Calculated properties

crystal & symmetry & case & functional & remark & calculated E$_{gap}$ [eV] & observed \\
\hline
KFeF$_{3}$ & I4/mcm & - & vdW-DF-C09 & - & 0.00 & - \\
BAlPSb & P3m1 & - & HSE06 & - & 0.00 & - \\
Cs$_{2}$Sn$_{2}$Br$_{3}$I$_{3}$ & Pmmm & -1.5% biaxial strain parallel to (001) & HSE06@PBE & - & 0.70 & unstrained Cs2Sn2Br3I3 (alloy, Pm-3m): band gap = 1.56 eV (diffuse reflectance) \\
sulvanite-type Cu$_{3}$TaSe$_{4}$ & - & under uniaxial strain of +1.6% in the [111] direction & PBE0 & - & 3.24 & unstrained Cu3TaSe4 (P-43m): band gap = 2.43 eV (powder, optical absorption) \\
ordered Sc$_{0.5}$Ga$_{0.5}$N & P3m1 & - & PBEsol & - & 2.42 & - \\
TiSiO$_{4}$ & Cmmm & using the SnSiO$_{4}$ cell parameters & GW (G₀W₀@PBE) & - & 2.63 & - \\
Janus SnSSe & - & - & vdW-DF2 & doubtful: the gap is so narrow that the bands may be crossed or inverted & 0.12 & SnSSe (alloy, P-3m1): band gap = 1.59 eV (nanostructure, diffuse reflectance) \\
Sr$_{3}$Ni$_{2}$O$_{5}$ & Immm & +1.2% biaxial strain parallel to (100) & PBE & - & 0.00 & - \\